When LaNbO4 (C2/c) is measured, the density is 5.906 g/cm³ (monoclinic, powder, X-ray density, XRD unit cell). DFT-r2SCAN predicts that fergusonite LaNbO$_{4}$ has a density of 5.85 g/cm³, an energy above competing phases of -97 meV/atom and a cohesive energy of 7.05 eV/atom.
DFT-HSE06 predicts that YZrO$_{2}$N (P6$_{3}$cm) has a calculated least direct gap of 3.23 eV.
DFT-r2SCAN gives orthorhombic CrB a net moment of 0.00 μB per atom.
r2SCAN+rVV10 gives CsOH·6H$_{2}$O (Pmm2) a net moment of 0.00 μB per atom.
r2SCAN+rVV10 predicts that beta-HfNCl has a density of 7.46 g/cm³, an energy above competing phases of -159 meV/atom and a cohesive energy of 6.46 eV/atom.
DFT-r2SCAN gives Lu2NiGe6 (Amm2) a density of 8.50 g/cm³, an energy above competing phases of 24 meV/atom, a cohesive energy of 4.53 eV/atom and a states at Fermi level of 0.21 per eV per atom.
DFT-r2SCAN predicts that MgNiRh$_{2}$B (P2/m) has a calculated band gap of 0.00 eV.
r2SCAN+rVV10 gives TlAgCd2Se4 (Pmn21) a density of 6.19 g/cm³, an energy above competing phases of 23 meV/atom and a cohesive energy of 2.83 eV/atom.
r2SCAN+rVV10 predicts that Sc$_{3}$BeB$_{4}$C (P$\bar{6}$) has an energy of formation of -0.69 eV per atom.
r2SCAN+D4 gives Hg3SO4 (C2/m) a volume of 18.6 Å³ per atom.
DFT-r2SCAN gives LiCuAuSn (P-3m1) a density of 9.45 g/cm³, an energy above competing phases of 50 meV/atom, a cohesive energy of 3.31 eV/atom and a states at Fermi level of 0.21 per eV per atom.
r2SCAN+U predicts that Cu2MnCl4 (I-4) has a largest atomic moment of 4.34 μB, a magnetisation of 0.00 T and a lead of parallel spins over the best other order of -1 meV per magnetic atom.
DFT-PBE predicts that EuMgPd (Pnma) has a density of 6.60 g/cm³, an energy above competing phases of -34 meV/atom, a cohesive energy of 3.00 eV/atom and a states at Fermi level of 0.67 per eV per atom.
DFT-r2SCAN predicts that VPdP$_{8}$ (P$\bar{3}$1c) has an energy of formation of -0.32 eV per atom.
DFT-r2SCAN predicts that Te$_{5}$O$_{4}$F$_{22}$ (I4/mmm) has an energy of formation of -1.95 eV per atom.
DFT-PBEsol predicts that VCo$_{5}$Pt$_{2}$ (Amm2) (compare: mixture) has a volume in PBEsol of 11.80 Å³ per atom, a formation energy in PBEsol of -0.196 eV per atom and a largest moment on an atom in PBEsol of 1.77 μB.
r2SCAN+rVV10 predicts that KCdSb (P4/nmm) has a density of 4.82 g/cm³, an energy above competing phases of 6 meV/atom and a cohesive energy of 2.20 eV/atom.
r2SCAN linear response gives Fe$_{2}$Ir (P$\bar{3}$m1) (transition: Curie) a mean-field Curie temperature by linear response of 1953 K, a Curie-Weiss temperature by linear response of 1608 K and a magnon bandwidth by linear response of 715 meV.
Experiment gives LaScO3 (Pnma) a volume of 13.31 Å³/atom (diffraction). DFT-r2SCAN gives cubic perovskite LaScO3 (Pm-3m) a volume of 13.3 Å³ per atom.
DFT-PBE predicts that Sm$_{2}$Pt$_{2}$Cd (P4/mbm) (remark: 4f moments left out) has a net moment of 0.00 μB per atom.
r2SCAN+rVV10 predicts that CsGaS2 (I222) has a calculated band gap of 3.31 eV.
In the lab, SmN (Fm-3m) shows a net moment of 0.0175 μB/atom (roughly, with spin and orbital parts nearly cancelling). r2SCAN+rVV10 predicts that SmN (Fm$\bar{3}$m) (remark: 4f moments left out) has a net moment of 0.00 μB per atom.
r2SCAN+rVV10 predicts that Tl2Zr(BO3)2 (R-3m) has an energy of formation of -2.48 eV per atom.
DFT-r2SCAN predicts that VMnP$_{2}$ (Pmc2$_{1}$) has a volume of 13.5 Å³ per atom.
As measured, MnCl2 (R-3m) has a density of 2.98 g/cm³ (hexagonal, 298 K). r2SCAN+U+rVV10 gives scacchite (MnCl$_{2}$) a density of 3.05 g/cm³ and an energy above competing phases of -207 meV/atom.
DFT-r2SCAN predicts that AuV2S4 (Imm2) has a bulk modulus of 59 GPa.
DFT-HSE06 gives TlLuS$_{2}$ (R3m) a calculated band gap of 1.78 eV.
DFT-r2SCAN predicts that LiOs$_{2}$P$_{2}$ (I4/mmm) has a net moment of 0.00 μB per atom.
DFT-PBE gives ZrCoP (Pnma) a shear modulus of 117 GPa and a Young's modulus of 294 GPa.
DFT-r2SCAN predicts that ZrHgSnTe (P4/nmm) has an energy of formation of -0.54 eV per atom.
DFT-r2SCAN gives LuIn$_{4}$ (C2/m) (without spin polarization) a bulk modulus of 58 GPa.
DD-r2SCANH with spin-orbit coupling gives KSr3GeCl3 (Pm-3m) a calculated band gap of 0.59 eV.